Calculated properties

We ran EAM (force field) on Au3Pd7 in #12 and found that its G_Hill is 40.27 GPa, its VRH Young's modulus is 112.5 GPa, its Poisson's ratio (Voigt–Reuss–Hill average) is 0.396, its polycrystalline P-wave velocity is 4.031 km s⁻¹, its aggregate shear-wave velocity VS is 1.671 km s⁻¹ and its elastic Debye temperature θD is 226.4 K.

We ran r2SCAN on TiMoHfO9 in #99 and found that its ΔHf is -1.9 eV/atom.

When Ti5WCo4 in #123 is calculated with LDA, the electronic density of states near the Fermi level (within about 0.2 eV) is 1.056 states/eV per atom.

When Hg3Sn3S2Te4 in P4mm (on the lattice of Pb3Sn3S2Te4) is calculated with PBEsol, the ⟨dNN⟩ is 2.826 angstrom and the mean bond length between the Hg site and its 6 nearest neighbours is 3.109 angstrom.

When Hg2Zn3S5 in #160 (-2% strain applied along the [1-100] axis) is calculated with Stillinger-Weber (force field), the strain energy Es is 2.290 meV/atom and the longitudinal stress in uniaxial tension (+) or compression (−) is -1.615 GPa.

When Nb11Ta in Cmmm (at 6 GPa) is calculated with r2SCAN+D3(BJ)-ATM, the theoretical band gap is 0.0 eV.

We ran HSE06 on cubic perovskite BaPbO3 and found that its cell volume per atom is 16 Å³/atom. Experiment gives BaPbO3 (C2/m) a volume of 15.47 Å³/atom (diffraction).

We ran r2SCAN on Y2Pt4ZnGa3 in #115 and found that its cell volume per atom is 18 Å³/atom.

We ran PBEsol on D0a NbPt3 (biaxial ε∥ = -0.5%, (001) plane) and found that its electronic density of states near the Fermi level (within about 0.2 eV) is 0.603 states/eV per atom, its strain energy Es is 1.247 meV/atom and its mean in-plane stress σ∥ (positive = tensile) is -2.448 GPa.

When CsGeO6I in #149 is calculated with PBEsol, the G_Hill is 26.88 GPa, the VRH Young's modulus is 69.81 GPa, the C11 is 160.5 GPa, the C12 is 70.69 GPa, the C13 is 18.32 GPa and the C33 is 63.26 GPa.

We ran TASK on rock-salt SrO in Fm-3m and found that its hole effective mass mh* harmonically averaged over directions is 0.921 mₑ.

When SrPb2SnTe4 in #123 is calculated with PET-OMat-S (machine-learned potential), the ΔHf is -0.7 eV/atom.

We ran PET-OMAD-S+D3(BJ) (machine-learned potential) on C4H7BrINS2 in #9 (pressure: 6 GPa) (remark: without LO-TO splitting) and found that its top zone-centre optical mode is 3116 cm-1.

When RbCd4P2Bi in #166 is calculated with PET-OMat-S (machine-learned potential), the G_Hill is 15.11 GPa, the VRH Young's modulus is 38.87 GPa, the C11 is 62.04 GPa, the C12 is 25.14 GPa, the C13 is 16.38 GPa and the C33 is 41.12 GPa.

When Bi2SeTe2 in #160 is calculated with r2SCAN+rVV10, the volumetric mass density is 7.571 g/cc, the ⟨dNN⟩ is 3.040 angstrom, the a-axis lattice constant is 4.314 angstrom, the lattice parameter c is 61.43 angstrom and the mean bond length between the Bi site and its 6 nearest neighbours is 3.091 angstrom. In experiments on Bi2SeTe2 (kawazulite, R-3m), the density is 8.08 g/cm³ (calculated from X-ray cell).

When TaRh3B in #221 (at the lattice parameters of HfRh3B) is calculated with PBEsol, the K0 is 246 GPa.